rev-vdW-DF2 predicts that InBN2 in P-62m has a CBM effective mass of 0.27 m_0.

RPBE predicts that Ru in Fm-3m has a mean atomic volume of 14.0 Å^3/atom. In the lab, Ru (P63/mmc) shows a volume of 13.57 Å³/atom (diffraction).

DFT (r2SCAN) gives Ba$_{2}$ZrTiO$_{6}$ in I4/mmm (using the Ba$_{2}$ZrPbO$_{6}$ cell parameters) a mean nearest-neighbor separation of 2.260 Å and a Ti-site bond length averaged over the 6 nearest neighbours of 2.063 Å.

PBE+D3 gives K$_{4}$CdAs$_{2}$ in R$\bar{3}$m a mean atomic volume of 38.8 Å^3/atom. Experiment gives it a volume of 38.42 Å³/atom (diffraction).

PET-OMat-S (machine-learned potential) predicts that Ta$_{2}$Nb$_{3}$TiC$_{6}$ in Pm (-3.6% uniaxial deformation along [010]) has a strain energy of 18.82 meV atom⁻¹ and a tension-positive uniaxial stress of -15.55 GPa.

DFT (PBE) predicts that Na$_{3}$BiSe$_{3}$ in P2$_{1}$3 has a reciprocal of the direction-averaged inverse hole effective mass of 1.635 m_0.

SevenNet-l3i5 (machine-learned potential) gives Sr$_{2}$HfTiO$_{6}$ in I4/m a mean atomic volume of 13.1 Å^3/atom.

DFT (PBEsol) gives LiMg$_{6}$InO$_{8}$ in P4/mmm (remark: doubtful: it includes the strain energy of another functional's geometry) an enthalpy of formation of -2.47 eV atom⁻¹.